SnPb4Ge5 in R3m by PBEsol → volume 31.0 Å³/atom
La2C in #164 by PBEsol → phonon-limited resistivity at 300 K 43.0 μΩ cm
HfTi2C in Cmmm by MACE-MPA-0 (machine-learned potential) → bulk modulus 123 GPa
TiRh5 in #65 by optB88-vdW → volume 14.3 Å³/atom
ordered Sr0.25Ca0.75Ge in #8, [100] axis strained uniaxially by +1% by PET-OMAD-S (machine-learned potential) (remark: without LO-TO splitting) → top optical phonon 210 cm-1
hexagonal-diamond Ge, biaxially strained by +1.2% in the (11-20) plane by vdW-DF3-opt2 (remark: without LO-TO splitting) → top optical phonon 273 cm-1; vs observed: unstrained Ge (4-layer polytype, P63/mmc): highest zone-centre phonon = 299 cm⁻¹ (powder, Raman)
Zr3In in Pm-3n by r2SCAN → density 7.175 g/cm³, mean distance to the nearest neighbour 2.905 Å, lattice constant a 5.644 Å, mean distance from the In site to its 12 nearest neighbours 3.155 Å
Na2AgTlCl6 in #146 by HISS → shear modulus (Hill average) 7.06 GPa, Young's modulus (Hill average) 19.48 GPa, elastic constant C11 38.21 GPa, elastic constant C12 24.20 GPa, elastic constant C13 20.65 GPa, elastic constant C33 37.09 GPa